MACE-MPA-0 (machine-learned potential) gives ScTaBO (P-6m2) a shear modulus (Hill average) of 117.4 GPa, a Young's modulus (Hill average) of 303.1 GPa, an elastic constant C11 of 399.4 GPa, an elastic constant C12 of 157.9 GPa, an elastic constant C13 of 174.8 GPa and an elastic constant C33 of 359.6 GPa. GFN1-xTB (tight binding) predicts that h-BN (P63/mmc) (-1.5% biaxial strain in the (0001) plane) (remark: doubtful) has a hole mass (harmonic mean over directions) of 1.215 m_e. DFT-PBE gives double perovskite Sr2NiWO6 (I4/m, no. 87) a volume of 12.6 Å³/atom. When it is measured, the volume is 12.22 Å³/atom (diffraction). optB88-vdW predicts that ordered CdSe0.25Te0.75 (R3m, no. 160) (+3% biaxial strain in the (10-10) plane) has an energy relative to the unstrained cell of 10.22 meV/atom and a mean in-plane stress, positive in tension of 1.536 GPa. DFT-PBE gives InGa3Al2N6 (Cm, no. 8) (+1.5% biaxial strain in the (001) plane) an electron effective mass of 0.17 m_e. PBE+D3(BJ) predicts that ordered Sn0.5Ge0.5Se2 (P2/m, no. 10) (-3% biaxial strain in the (100) plane) has a lattice constant a of 6.115 Å, a lattice constant b of 3.611 Å, a lattice constant c of 6.273 Å, a density of 6.081 g/cm³, a mean distance to the nearest neighbour of 2.589 Å and a shortest distance from Ge to its first shell of neighbours of 2.573 Å. DFT-PBE predicts that LiTaO3 (Cmcm) has a formation energy of -2.58 eV/atom. As measured, LiTaO3 (rhombohedral, R3c) has a formation enthalpy of -1416 kJ/mol (powder, 298 K, oxide melt solution calorimetry with thermochemical cycle). DFT-PBE gives SbTaO4 (Cmmm) a volume of 14.0 Å³/atom. When SbTaO4 (Pnna) is measured, the volume is 13.37 Å³/atom (diffraction).